| Compound | Space group | System | Theory | Remark | Result | experiment |
|---|---|---|---|---|---|---|
| RhPoBr | C2/m | sheet, 1 layer | DFT (LDA) | - | calculated E_g (direct) 0.965 eV | - |
| Pt3TeSSe4 | P3m1 | Fe substituting for Te, 1 in 4 | r2SCAN+D3(BJ) | - | N(E) within ~0.4 eV of E_F 0.238 states/eV per atom; spin polarization ratio near the Fermi energy 10.89 %; total spin moment per cell 4.29 Bohr magnetons; maximum spin magnetic moment on a single atom 3.538 Bohr magnetons | - |
| Ca3Mg3In2Ga | - | thin (10-10)-oriented layer, thickness ≈ 14 Å, indices referred to the ordered cell | DFT-HSE06 | - | calculated band gap E_g 0.00 eV | - |
| MgFePO5 | P1, no. 1 | neutral interstitial H atom (H(i)), 32 atoms/cell | SCAN | doubtful | total spin moment per cell 0.276 Bohr magnetons; maximum spin magnetic moment on a single atom 4.009 Bohr magnetons | - |
| 1T-NbSe2 | - | - | SG4 | - | N(E) within ~0.4 eV of E_F 0.538 states/eV per atom | - |
| Rh4Zn3Sb | I4/mmm, no. 139 | Si incorporated on the Sb sublattice (Si(Sb)), sublattice concentration 1/4 | r2SCAN+rVV10 | - | substitution energy E_sub -1.07 eV | - |
| MoCr | Pm-3m, no. 221 | - | HSE12s | - | N(E) within ~0.2 eV of E_F 0.295 states/eV per atom; average v_F 7.400 10⁵ m/s | - |
| ordered Ir2Te0.75S2.25 | P1, no. 1 | - | DFT (LDA) | doubtful: it includes the strain energy of another functional's geometry | formation energy referenced to the Pbcn phases of Ir2S3 and Ir2Te3 153.8 meV/atom | - |
| ordered PdSe0.5S1.5(100) | P2_1, no. 4 | 17.3-Å-thick slab | DFT-r2SCAN | - | EA 4.63 eV | - |
| ordered GaSe0.25S0.75 | C2/m, no. 12 | - | rVV10 | - | bulk modulus B 34 GPa | - |
| V4W3 | I4/mmm | neutral W vacancy (14-fold site), 35-atom cell | DFT-r2SCAN | - | mean outward displacement of first-shell atoms from the defect site -0.033 angstrom; maximum host-atom displacement 0.072 angstrom | - |
| Ba2AgIn3Sn4 | C222, no. 21 | Ga incorporated on the Sn sublattice (Ga(Sn)) (site 1 of 3), sublattice concentration 1/12 | PET-MAD-S 1.6 (machine-learned potential) | - | substitution energy E_sub -0.25 eV | - |
| Ti4Mn4VFe3Al4 | P-43m, no. 215 | - | DFT-r2SCAN | doubtful | N(E) within ~0.4 eV of E_F 0.691 states/eV per atom; spin polarization ratio near the Fermi energy -17.67 %; maximum spin magnetic moment on a single atom 3.260 Bohr magnetons | - |
| Nb4NiGa | P4/mcc, no. 124 | neutral Nb vacancy (V(Nb)), 24 atoms/cell | DFT-PBEsol | - | N(E) within ~0.4 eV of E_F 0.924 states/eV per atom | - |
| LaTaGe | P4/nmm, no. 129 | - | DFT-r2SCAN | - | a 4.078 angstrom; c-axis lattice parameter 8.448 angstrom; mass density 9.276 g/cc; average nearest-neighbor distance 2.866 angstrom; separation of the closest pair of atoms 2.754 angstrom | - |
| CaAlTaO5 | C2/c | - | DFT-HSE06 | - | calculated maximum bandgap in the neighbourhood of the Fermi energy 5.502 eV; calculated E_LUMO − E_HOMO 5.502 eV | - |
| Co4Ni3(100) | Immm, no. 71 | 6.1-Å-thick slab | vdW-DF-cx | doubtful: it includes the strain energy of another functional's geometry | E_surf 3.30 J/m2 | - |
| ScMo2Al4 | I4/mmm | (101) surface, 4.1 Å film | SG4 | - | N(E) within ~0.2 eV of E_F 0.797 states/eV per atom | - |
| BaMg2S3 | Immm | Te substituting for S (6-fold site), 1 in 27 | MN15 | - | calculated maximum bandgap in the neighbourhood of the Fermi energy 3.926 eV; calculated E_LUMO − E_HOMO 3.926 eV | - |
| Cu4Sn3Bi | Pmm2, no. 25 | Sb incorporated on the Bi sublattice (Sb(Bi)), sublattice concentration 1/4 | N12 | - | N(E) within ~0.4 eV of E_F 0.358 states/eV per atom | - |
| YSb4Te7 | P-3m1, no. 164 | neutral Te vacancy (V(Te)) (site 1 of 4), 36-atom supercell, elemental reference states | optB88-vdW | doubtful: it includes the strain energy of another functional's geometry | formation energy E_f 0.34 eV | - |
| LaScAl2 | P4/mmm, no. 123 | Zn incorporated on the Al sublattice (Zn(Al)), 25% Zn-doped | SCAN | - | N(E) within ~0.4 eV of E_F 0.578 states/eV per atom | - |
| Y4Zn3Al | R-3m, no. 166 | Mg incorporated on the Zn sublattice (Mg(Zn)) (site 2 of 2), 8.33% Mg-doped | HSE12 | - | N(E) within ~0.4 eV of E_F 0.518 states/eV per atom | - |
| RhCo6Ni2Al3 | Fmmm, no. 69 | neutral Rh-on-Co antisite (Rh(Co)) (next to 4 Al, 4 Co, 2 Ni and 2 Rh), 36-atom supercell, elemental reference states | DFT-PBEsol | doubtful: it relaxed to a cell whose proportions differ from the given one's by over 8% | formation energy E_f -0.28 eV | - |
| VRh2Ga(110) | P4/mmm, no. 123 | 5.9-Å-thick slab | DFT-PBEsol | - | E_surf 2.28 J/m2 | - |
| In2Al3P5 | I-4m2 | - | DFT-PBEsol | - | calculated maximum bandgap in the neighbourhood of the Fermi energy 1.265 eV; calculated E_LUMO − E_HOMO 1.265 eV | - |
| L10 CoPt | P4/mmm, no. 123 | - | DFT-HSE06 | - | N(E) within ~0.4 eV of E_F 0.368 states/eV per atom; spin polarization ratio near the Fermi energy -39.06 %; maximum spin magnetic moment on a single atom 2.454 Bohr magnetons | ordered moment = 1.7 μB (for Co, on a powder) |
| Zr2TaRh | P4/mmm, no. 123 | Hf incorporated on the Ta sublattice (Hf(Ta)), sublattice concentration 1/8 | rev-vdW-DF2 | - | N(E) within ~0.4 eV of E_F 0.905 states/eV per atom | - |
| Mo3Ge2Si4 | I4/mmm, no. 139 | - | DFT-PBEsol | - | N(E) within ~0.2 eV of E_F 0.118 states/eV per atom | - |
| IrNi2 | I4/mmm | (001) surface, 20.6 Å film | rev-vdW-DF2 | - | electron work function 4.89 eV | - |
| CaPdSeO6(11-20) | P312, no. 149 | 10.0-Å-thick slab | MS-PBEl | - | calculated band gap E_g 0.82 eV | - |
| palmierite-type Ba3Nb2O8 | - | H incorporated on the O sublattice (H(O)) (2-fold site), sublattice concentration 1/16 | r2SCAN+D3(BJ)-ATM | - | total spin moment per cell 1 Bohr magnetons; maximum spin magnetic moment on a single atom 0.266 Bohr magnetons | - |